r²SCAN predicts that ScNi2Zn3 [P6/mmm] has a net spin moment of 0.00 μB per atom.
r²SCAN+U gives SrMnOF4 [#74] a highest magnetic moment on any atom of 2.46 Bohr magnetons, a saturation magnetisation μ_0M_s of 0.00 T and a magnetic energy difference ΔE = E_other − EFM (lowest-energy other order) of -11.3 meV per magnetic atom.
r²SCAN+rVV10 predicts that BC2N [Pm] (orbitals: B C N) has a N p-projected share of the highest occupied states of the isolated monolayer of 0.0 %, a B s-orbital character of the CBM in the freestanding monolayer of 0.0 %, a B p-projected share of the lowest unoccupied states of the isolated monolayer of 0.0 %, a C s-orbital character of the CBM in the freestanding monolayer of 0.0 %, a C p-projected share of the lowest unoccupied states of the isolated monolayer of 69 % and a N s-orbital character of the CBM in the freestanding monolayer of 0.0 %.
HSE06 gives magnesium molybdate (MgMoO4) [#216] a formation energy of -2.31 eV atom⁻¹. Measurements on MgMoO4 (C2/m) find a formation enthalpy of -1400 kJ/mol (298 K, Kubaschewski's thermochemical tables).
r²SCAN predicts that LaCeIr4P4 [#99] has a formation energy of -1.14 eV atom⁻¹.
r²SCAN gives LuPaIr2 [#8] a cell volume per atom of 20.4 Å^3/atom.
PBE predicts that BaFe2O3S [P-31m] has a highest magnetic moment on any atom of 3.03 Bohr magnetons and a saturation magnetisation μ_0M_s of 0.00 T.
r²SCAN predicts that LiTlSnO4 [#74] has a formation energy of -1.51 eV atom⁻¹.
r²SCAN+DMFT on the frontier bands at 600 K, paramagnetic predicts that Rb4RhO4 [I4/m] (bands: r2scan, kelvin: 600) has a PM-phase bandgap Eg with the frontier bands treated in DMFT of 4.2 eV, a long-time local moment mz (frontier-band DMFT, PM phase) of 3 Bohr magnetons and an instantaneous m_loc along one axis (DMFT, frontier bands) of 3 Bohr magnetons.
r²SCAN gives MnFe2Se4 [#23] a net spin moment of 0.00 μB per atom.
PBE gives LaRhTe [F-43m] a net spin moment of 0.00 μB per atom.
PBE gives 3R-silver aluminium oxide a formation energy of -1.94 eV atom⁻¹.